Simulation summary

Ba₂WMoO₈ (I4̄) by r²SCAN -> bulk modulus 64 GPa
Hf2PdZn (P4/mmm) by r²SCAN -> permittivity at 633 nm (ε1) -3.3, permittivity at 633 nm (ε2) 21
glauberite Na₂Ca(SO₄)₂ by r²SCAN -> mean Bader charge (Na) 0.91 e, mean Bader charge (Ca) 1.69 e, mean Bader charge (S) 4.08 e, mean Bader charge (O) -1.46 e
Fe₇Si₄O₁₆ (P2₁/c) by r2SCAN+U -> electron density of states mass 23 m_e, effective density of conduction states at 300 K 2.8e+21 per cm³, distance to the next conduction band of its spin 0.00 eV, hole density of states mass 17 m_e, effective density of valence states at 300 K 1.8e+21 per cm³, distance to the next valence band of its spin 0.00 eV
HfNi2Pt (Cmcm) by r²SCAN -> permittivity at 633 nm (ε1) 6.5, permittivity at 633 nm (ε2) 31
ZnIn₂SeS₃ (P2/m) by r2SCAN+rVV10 shifted to the HSE06 gap -> refractive index at 589 nm (nearly perpendicular to the ab plane) 2.65, refractive index at 589 nm (along b) 2.67, refractive index at 589 nm (at 3° from a) 2.70
Y₄AgSe₃ (Cmmm) by r²SCAN (remark: metallic, and in good metals electrons carry most of the heat) -> bulk over shear modulus 2.24, longitudinal sound speed 4.45 km/s, transverse sound speed 2.36 km/s, mean sound speed 2.63 km/s, Debye temperature 270 K, minimum lattice thermal conductivity 0.60 W/(m K)
CoZr₄S₈ (C2/m) by r²SCAN -> mean Bader charge (Co) 0.76 e, mean Bader charge (Zr) 2.09 e, mean Bader charge (S) -1.14 e
Ba₄SiTeI₂ (P2/m) by r2SCAN+rVV10 -> colour CIELAB (L*) 53, colour CIELAB (a*) 1, colour CIELAB (b*) 3, colour CIELAB (C*) 3
FeB-type YCu by r²SCAN -> bulk modulus 72 GPa [experiment: YCu (Pm-3m): bulk modulus 70.1 GPa (single crystal, from measured single-crystal elastic constants)]
CsTcH₂Br₈ (P1̄) by r2SCAN+rVV10 -> field gradient Vzz (Cs) -3.59 ×10²¹ V/m², field gradient's asymmetry (Cs) 0.75, quadrupole coupling size (Cs) 0.298 MHz, highest NQR line (Cs) 0.060 MHz, field gradient Vzz (Tc) -5.98 ×10²¹ V/m², field gradient's asymmetry (Tc) 0.62
Pd₂Pt₃Ag (P4/mmm) by r²SCAN -> interband ε2 (3 eV) 11, interband ε2 (5 eV) 4.5
argyrodite-type Ag₇TaS₆ (Pc) by r²SCAN -> energy above hull 8 meV/atom, cohesive energy 3.64 eV/atom, density 6.26 g/cm³, formation energy with spin-orbit coupling -0.372 eV/atom
La₂Cu₄Zn₅ (Fmmm) by r²SCAN -> elastic constant (C11) 131 GPa, elastic constant (C12) 65.3 GPa, elastic constant (C13) 72.1 GPa, elastic constant (C22) 122 GPa, elastic constant (C23) 62.4 GPa, elastic constant (C33) 136 GPa
Mn₂Co₄GaSi (R3̄m) by r²SCAN -> reflectance (450 nm) 54 %, reflectance (550 nm) 45 %, reflectance (633 nm) 42 %, reflectance (650 nm) 43 %
Ba₅Sr₂MgZn₂ (P4/mbm) by r²SCAN -> field gradient Vzz (Sr) 1.68 ×10²¹ V/m², field gradient's asymmetry (Sr) 0.95, quadrupole coupling size (Sr) 12.4 MHz, highest NQR line (Sr) 1.90 MHz, field gradient Vzz (Mg) -0.30 ×10²¹ V/m², field gradient's asymmetry (Mg) 0.42
Sr2ScZrO6 (P21/c) by r²SCAN -> plasma frequency 1.17 eV, rms Fermi velocity 1.05 ×10⁵ m/s, resistivity times mean free path 40.5 ×10⁻¹⁶ Ω m², lowest plasma frequency 1.11 eV, highest plasma frequency 1.20 eV, resistivity times mean free path along best axis 38.0 ×10⁻¹⁶ Ω m²
LaAsO₄ (I4₁/amd) by r²SCAN -> hole mass (in the ab plane) 2.0 m_e, hole mass (along c) 5.0 m_e
MgNi₄B (P6/mmm) by r²SCAN -> permittivity at 633 nm (ε1) -7.8, permittivity at 633 nm (ε2) 19
SrEuW₄O₁₂ (Pmm2) by r2SCAN+U -> magnetisation 0.29 T, spin polarisation at Fermi level 30 %
TcBr₃ (Pmmn) by r2SCAN+rVV10 shifted to the HSE06 gap -> refractive index at 589 nm (along a) 2.15, refractive index at 589 nm (along b) 2.39, refractive index at 589 nm (along c) 2.57
Ag₂MnSnSe₄ (Pmn2₁) by r2SCAN+rVV10 -> nearest neighbours (Mn–Se) 2.50 Å, nearest neighbours (Sn–Se) 2.54 Å, nearest neighbours (Ag–Se) 2.60 Å
MgMnV₅O₁₂ (P1) by r2SCAN+U -> electron density of states mass 4.8 m_e, effective density of conduction states at 300 K 2.6e+20 per cm³, distance to the next conduction band of its spin 0.08 eV, distance to the conduction bottom of the other spin 0.48 eV, hole mass 7.3 m_e, hole density of states mass 5.0 m_e
B3AsO6 (C2/c) by r²SCAN -> electrons per atom (filled shells, B 2p) 1.1, band centre from the valence band top (filled shells, B 2p) -5.83 eV, electrons per atom (filled shells, As 4s) 1.6, band centre from the valence band top (filled shells, As 4s) -7.05 eV, electrons per atom (filled shells, As 4p) 1.6, band centre from the valence band top (filled shells, As 4p) -4.29 eV